DFT results

[LDA] Al7Cu (space group C2/m), V_Cu (q = 0), 32-atom supercell: density of states within about 0.4 eV of the Fermi level = 0.376 states/eV per atom
[PBEsol+SOC] rhombohedral Cr2Se3 (space group R-3): density of states within about 0.4 eV of the Fermi level = 0.320 states/eV per atom, largest spin moment on one atom = 2.964 μB [experiment: ordered moment = 2.6 μB (for Cr, 6.5 K, quoted from the magnetic structure study of Adachi et al.)]
[r2SCAN] Ag (space group Fm-3m), Ni substituting for Ag, 1 in 27 (remark: doubtful): density of states within about 0.4 eV of the Fermi level = 0.283 states/eV per atom
[LDA] C3Hf2NZr2 (space group R-3m), Bi_Hf, 1/8 substitution: density of states within about 0.4 eV of the Fermi level = 0.142 states/eV per atom
[r2SCAN] ordered Hf0.25Zr0.75N (space group Pm-3m), Ti_Hf, 1/4 substitution: density of states within about 0.4 eV of the Fermi level = 0.311 states/eV per atom
[optB86b-vdW] MoTa (space group R-3m), V_Mo (q = 0) (next to 6 Mo and 2 Ta), 32-atom supercell: density of states within about 0.4 eV of the Fermi level = 0.859 states/eV per atom
[r2SCAN] C2MoSi (space group P3m1): density of states within about 0.4 eV of the Fermi level = 0.447 states/eV per atom
[vdW-DF] NbSe2Te2W (space group P3m1) (remark: doubtful: the average over energy may be far from the value at the Fermi level itself, and can even change the other way): density of states within about 0.4 eV of the Fermi level = 0.451 states/eV per atom
[PBE] Li7Pb2 (space group Cmmm), V_Li (q = 0) (site 1 of 6), 36-atom supercell: density of states within about 0.4 eV of the Fermi level = 0.212 states/eV per atom
[optB88-vdW] CaMg4Y (space group F-43m): density of states within about 0.4 eV of the Fermi level = 0.799 states/eV per atom
[r2SCAN] C2SiW (space group P-4m2): density of states within about 0.4 eV of the Fermi level = 0.605 states/eV per atom
[LDA] N3TiZr2 (space group P-3m1), V_N (q = 0) (next to 6 Zr), 24-atom supercell: density of states within about 0.4 eV of the Fermi level = 0.400 states/eV per atom
[LAK] Al2As4GaSc (space group I4/mmm), O_As (next to 2 Al, 2 Ga and 2 Sc), 1/16 substitution: density of states within about 0.4 eV of the Fermi level = 0.232 states/eV per atom
[LDA] NbWS2Se2 (space group P3m1) (remark: doubtful): density of states within about 0.4 eV of the Fermi level = 0.385 states/eV per atom
[LDA] MoReS2Se2 (space group P1), As_S (site 4 of 4), 1/8 substitution: density of states within about 0.4 eV of the Fermi level = 0.331 states/eV per atom
[revPBE] W, Nb_W, 1/32 substitution: density of states within about 0.4 eV of the Fermi level = 0.447 states/eV per atom
[GFN1-xTB (tight binding)] C4MoSi3 (space group P3m1), V_Mo (q = 0), 32-atom supercell: density of states within about 0.4 eV of the Fermi level = 0.320 states/eV per atom
[PBEsol] ordered Sn0.75Si0.25C (space group P3m1): density of states within about 0.4 eV of the Fermi level = 0.216 states/eV per atom
[r2SCAN] HfZrTi2Si8 (space group Cm), neutral Hf interstitial, 24-atom cell (remark: doubtful: a label or description may not fit the structure that was computed): density of states within about 0.4 eV of the Fermi level = 0.412 states/eV per atom
[PBE] NiRuSi4 (space group C2/m): density of states within about 0.4 eV of the Fermi level = 0.262 states/eV per atom
[LDA] MoVS2Se2 (space group P-6m2), neutral Se vacancy, 24-atom cell: density of states within about 0.4 eV of the Fermi level = 0.450 states/eV per atom, spin polarisation near the Fermi level = -16.20 %, net spin moment of the cell = 2.107 μB, largest spin moment on one atom = 0.610 μB
[PBEsol] Si4TaTi (space group F222): density of states within about 0.4 eV of the Fermi level = 0.275 states/eV per atom
[LDA] L12 Al3Sc (space group Pm-3m), Ti_Sc, doped with 25% titanium: density of states within about 0.4 eV of the Fermi level = 0.320 states/eV per atom
[r2SCAN] SnPbGe2 (space group Pmm2), In substituting for Sn, 25% In: density of states within about 0.4 eV of the Fermi level = 0.201 states/eV per atom
[PBEsol] C2Co3Mg2Ni3 (space group P-4m2), Co_Mg (q = 0) (next to 4 Co and 8 Ni), 40-atom supercell: density of states within about 0.4 eV of the Fermi level = 0.816 states/eV per atom, spin polarisation near the Fermi level = -13.50 %, net spin moment of the cell = 3.677 μB, largest spin moment on one atom = 2.080 μB
[PBEsol] GeNi2Pd2Si3 (space group Pm): density of states within about 0.4 eV of the Fermi level = 0.316 states/eV per atom
[PBEsol] PtAgCuIn (space group Pmmm), Zn substituting for Pt, 12.5% Zn: density of states within about 0.4 eV of the Fermi level = 0.350 states/eV per atom
[r2SCAN] COZr2 (space group P4/mmm), V_Zr (q = 0) (next to 4 C and 2 O), 32-atom supercell: density of states within about 0.4 eV of the Fermi level = 0.311 states/eV per atom
[r2SCAN] SrCa3Pb12 (space group Im-3m) (remark: doubtful): density of states within about 0.4 eV of the Fermi level = 0.428 states/eV per atom
[PBE] AlGaHfSc (space group Imma): density of states within about 0.4 eV of the Fermi level = 0.794 states/eV per atom
[PBE] NZr2 (space group P42/mnm), Nb_Zr, doped with 25% niobium: density of states within about 0.4 eV of the Fermi level = 0.485 states/eV per atom
[PW91] WC-type NbN (space group P-6m2), under -0.5% of biaxial strain in the (0001) plane: density of states within about 0.4 eV of the Fermi level = 0.126 states/eV per atom